DFT results

Within MACE-MPA-0 (machine-learned potential), Cd2MnZnS4 (space group Cm, monoclinic) (remark: without LO-TO splitting) is found to have a top zone-centre optical mode of 300 1/cm. Within rigid-ion Morse (force field), SnGeO4 (space group Cmmm, orthorhombic) (uniaxial strain ∥ [100]: +4.5%) is found to have a total energy per atom referenced to zero strain of 22.66 meV/atom and a tension-positive uniaxial stress of 14.59 GPa. Ni2GeSi (space group P2_1, monoclinic) (+0.5% biaxial strain parallel to (001)) was studied in r2SCAN, where its N(E) within ~0.2 eV of E_F equals 0.333 states/eV per atom, its total energy per atom referenced to zero strain equals 0.283 meV/atom and its average in-plane stress (tensile positive) equals 0.757 GPa. Within vdW-DF-cx, Cd3SeTe2 (space group C2, monoclinic) (+3% biaxial strain parallel to (001)) is found to have a N(E) within ~0.2 eV of E_F of 0.015 states/eV per atom. Within HSE06@PBE, LiBiI4 (space group Imma, orthorhombic) (+0.5% biaxial strain parallel to (001)) is found to have a calculated band gap of 2.3 eV. Within HSE06@PBE, Ga3AlO6 (space group Cm, monoclinic) (uniaxial strain ∥ [010]: +2%) is found to have a calculated smallest direct gap of 4.528 eV. In the lab, Al0.5Ga1.5O3 (alloy, monoclinic beta, C2/m) shows a band gap of 5.15 eV (film, XPS energy loss onset). CrTaO4 (space group Pmn2_1, orthorhombic) (collinear AFM, moments changing sign from one (001) plane to the next) was studied in vdW-DF-C09, where its maximum site-projected spin moment equals 2.475 Bohr magnetons. BaSrHf2O6 (space group P4/mmm, tetragonal) (+3.6% shear, axes [110] and [001]) was studied in PBEsol, where its total energy per atom referenced to zero strain equals 4.912 meV/atom and its shear component of the stress tensor equals 3.128 GPa. Within PBEsol+D3(BJ), In3GaSe4 (space group P3m1) (remark: doubtful: it includes the strain energy of another functional's geometry) is found to have a formation energy of -0.5 eV atom⁻¹. zb-CrSb was studied in AM05 (remark: doubtful: it includes the strain energy of another functional's geometry), where its ΔE relative to P63/mmc equals 621.1 meV/atom. Within rev-vdW-DF2, Ge4S2SeTe (space group Pm, monoclinic) is found to have an average volume per atom of 24 Å3/atom. SrAgAs (space group P6_3/mmc, hexagonal) (uniaxial strain ∥ [1-100]: +1.2%) was studied in MACE-MPA-0 (machine-learned potential) (remark: without LO-TO splitting), where its top zone-centre optical mode equals 164 1/cm. orthorhombic WP2 (uniaxial strain ∥ [100]: +1.2%) was studied in LDA, where its average volume per atom equals 14 Å3/atom. As measured, unstrained WP2 (Cmc21) has a volume of 14.64 Å³/atom (diffraction). Within PBEsol, Sr2AlNbO6 (space group P4/mmm, tetragonal) is found to have a lowest zone-center optical phonon frequency (negative if imaginary) of 52.20 1/cm. Cs4Au6S5 (space group P31m, trigonal) was studied in r2SCAN, where its reciprocal of the direction-averaged inverse hole effective mass equals 2.913 m_e. Mo2SSe2Te (space group Cm, monoclinic) (uniaxial strain ∥ [001]: -1.2%) was studied in PET-OMAD-S+D3(BJ) (machine-learned potential), where its average volume per atom equals 19 Å3/atom. Within r2SCAN, ScMn2O4 (space group Imma, orthorhombic) is found to have a maximum site-projected spin moment of 4.440 Bohr magnetons. MgCdZn4O6 (space group P3m1) was studied in CHGNet 0.3.0 (machine-learned potential), where its elastic stiffness constant C44 equals 26.47 GPa, its polycrystalline Poisson's ratio ν (Hill average) equals 0.371, its longitudinal wave velocity of the polycrystalline aggregate equals 5.281 km/s, its polycrystalline transverse sound velocity equals 2.390 km/s and its elastic-constant Debye temperature T_D equals 340.3 K. YAlSe3 (space group Pm-3m, cubic) (2.5 GPa) was studied in PBEsol (remark: without LO-TO splitting), where its top zone-centre optical mode equals 375 1/cm. CrTiSiN (space group R3m) (-1% biaxial strain in the (0001) plane) was studied in PBEsol, where its N(E) within ~0.2 eV of E_F equals 0.952 states/eV per atom, its mean Fermi velocity ⟨v_F⟩ equals 2.232 10⁵ m/s, its electron spin polarization in an energy window around E_F equals -7.93 %, its maximum site-projected spin moment equals 0.390 Bohr magnetons, its total energy per atom referenced to zero strain equals 2.386 meV/atom and its average in-plane stress (tensile positive) equals -2.884 GPa. Y3NbO7 (space group Cmmm, orthorhombic) was studied in SevenNet-0 (machine-learned potential), where its lowest zone-center optical phonon frequency (negative if imaginary) equals -173.2 1/cm. Within PBEsol, CdMnSeTe (space group R3m) (+2% uniaxial strain along [0001]) (remark: not the ground state; doubtful: the gap is so narrow that the bands may be inverted) is found to have a m_e* of 0.72 m_e. Sr2Ta2O7 (space group Fd-3m, cubic) was studied in PBE, where its mass density equals 6.966 g cm⁻³, its mean distance to the closest neighbouring atom equals 2.096 Å, its unit cell dimension a equals 10.74 Å and its mean distance d_avg of the 2 nearest atoms from the Sr site equals 2.325 Å. CsSnIBr2 perovskite (space group P4/mmm, tetragonal) (uniaxial strain ∥ [110]: +1%) was studied in PBEsol, where its average volume per atom equals 41 Å3/atom.